Calculated properties

## rhombohedral Sb2Te2S (R3m, rhombohedral)
MACE-MPA-0+D3(BJ) (machine-learned potential) results
VRH shear modulus G: 19.17 GPa
E_VRH: 50.64 GPa
elastic stiffness coefficient c11: 75.59 GPa
elastic stiffness coefficient c12: 32.18 GPa
elastic stiffness coefficient c13: 37.23 GPa
elastic stiffness coefficient c33: 61.33 GPa

## tetragonal Ti2TaNi2Al11 (P4mm, tetragonal)
PET-OMat-S (machine-learned potential) results
VRH shear modulus G: 66.65 GPa
E_VRH: 167.2 GPa
elastic stiffness coefficient c11: 198.8 GPa
elastic stiffness coefficient c12: 78.28 GPa
elastic stiffness coefficient c13: 71.34 GPa
elastic stiffness coefficient c33: 183.1 GPa

## wurtzite InN (P63mc)
GFN1-xTB (tight binding) results
VRH shear modulus G: 28.57 GPa
E_VRH: 76.25 GPa
elastic stiffness coefficient c11: 118.8 GPa
elastic stiffness coefficient c12: 56.97 GPa
elastic stiffness coefficient c13: 52.35 GPa
elastic stiffness coefficient c33: 131.1 GPa
experiment: C12 104 GPa (wurtzite, 300 K); InN (P63mc): C11 225 GPa (film, grazing-incidence inelastic x-ray scattering), C13 108 GPa (film, grazing-incidence inelastic x-ray scattering), C33 265 GPa (film, grazing-incidence inelastic x-ray scattering)

## SnGeSi2O8 (Cmm2)
MACE-MPA-0+D3(BJ) (machine-learned potential) results
VRH shear modulus G: 149.2 GPa
E_VRH: 371.7 GPa

## cubic Cd3PbS4 (Pm-3m, cubic)
PET-OMAD-S (machine-learned potential) results
VRH shear modulus G: 31.25 GPa
E_VRH: 81.18 GPa
isotropic Poisson ratio (VRH): 0.299
vL (polycrystal): 4.062 km s⁻¹
polycrystalline transverse sound velocity: 2.176 km s⁻¹
θD from the mean sound velocity: 261.6 K

## orthorhombic HfCoRuSi2 (Cmme, orthorhombic)
PET-OMat-S (machine-learned potential) results
VRH shear modulus G: 81.80 GPa
E_VRH: 214.1 GPa
isotropic Poisson ratio (VRH): 0.308
vL (polycrystal): 5.716 km s⁻¹
polycrystalline transverse sound velocity: 3.008 km s⁻¹
θD from the mean sound velocity: 410.7 K

## alpha-ZrNCl (Pmmn)
PBE+D3(BJ) results
VRH shear modulus G: 31.18 GPa
E_VRH: 75.11 GPa
isotropic Poisson ratio (VRH): 0.205

## orthorhombic PdAuSn8 (C222, orthorhombic)
PET-OMAD-S (machine-learned potential) results
VRH shear modulus G: 12.04 GPa
E_VRH: 33.88 GPa
isotropic Poisson ratio (VRH): 0.408
vL (polycrystal): 2.991 km s⁻¹
polycrystalline transverse sound velocity: 1.181 km s⁻¹
θD from the mean sound velocity: 137.9 K

## cubic TlPbBr3 (Pm-3m, cubic)
DFT-PBE results
VRH shear modulus G: 6.40 GPa
E_VRH: 17.30 GPa
elastic stiffness coefficient c11: 45.49 GPa
elastic stiffness coefficient c12: 6.28 GPa
elastic stiffness coefficient c44: 2.31 GPa
isotropic Poisson ratio (VRH): 0.351

## tetragonal Ca2ZnN2 (I4/mmm, tetragonal)
DFT-PBEsol results
VRH shear modulus G: 48.14 GPa
E_VRH: 122.1 GPa
elastic stiffness coefficient c11: 160.1 GPa
elastic stiffness coefficient c12: 35.37 GPa
elastic stiffness coefficient c13: 43.87 GPa

## monoclinic SrMn2O4 (C2/c, monoclinic)
DFT-PBE results
VRH shear modulus G: 40.83 GPa
E_VRH: 108.6 GPa
largest on-site spin moment: 2.949 Bohr magnetons
isotropic Poisson ratio (VRH): 0.329
vL (polycrystal): 5.733 km s⁻¹

## tetragonal AuAg (P4/mmm, tetragonal)
CHGNet 0.3.0 (machine-learned potential) results
VRH shear modulus G: 16.22 GPa
E_VRH: 46.12 GPa
isotropic Poisson ratio (VRH): 0.422
vL (polycrystal): 2.925 km s⁻¹
polycrystalline transverse sound velocity: 1.075 km s⁻¹
θD from the mean sound velocity: 138.6 K

## tetragonal ScVSi2S2 (P4mm, tetragonal)
SevenNet-l3i5 (machine-learned potential) results
VRH shear modulus G: 42.65 GPa
E_VRH: 111.1 GPa
elastic stiffness coefficient c11: 169.1 GPa
elastic stiffness coefficient c12: 62.10 GPa
elastic stiffness coefficient c13: 71.24 GPa
elastic stiffness coefficient c33: 111.2 GPa

## MgSe2O5 (C2/c)
SevenNet-l3i5 (machine-learned potential) results
VRH shear modulus G: 23.96 GPa
E_VRH: 59.43 GPa
isotropic Poisson ratio (VRH): 0.240
vL (polycrystal): 4.263 km s⁻¹
polycrystalline transverse sound velocity: 2.493 km s⁻¹
θD from the mean sound velocity: 340.5 K

## tetragonal ordered Sn0.5Si0.5Sb (P4/mmm, tetragonal)
MACE-MPA-0 (machine-learned potential) results
VRH shear modulus G: 8.17 GPa
E_VRH: 23.41 GPa
elastic stiffness coefficient c11: 69.06 GPa
elastic stiffness coefficient c12: 62.60 GPa
elastic stiffness coefficient c13: 52.25 GPa
elastic stiffness coefficient c33: 57.72 GPa

## MgO (F-43m)
DFT-PBE results
VRH shear modulus G: 47.20 GPa
E_VRH: 124.6 GPa
elastic stiffness coefficient c11: 143.3 GPa
elastic stiffness coefficient c12: 101.3 GPa
elastic stiffness coefficient c44: 80.49 GPa
experiment: MgO (cubic, Fm-3m): Young's modulus 320 GPa; MgO (periclase, Fm-3m): shear modulus 130 GPa (298 K)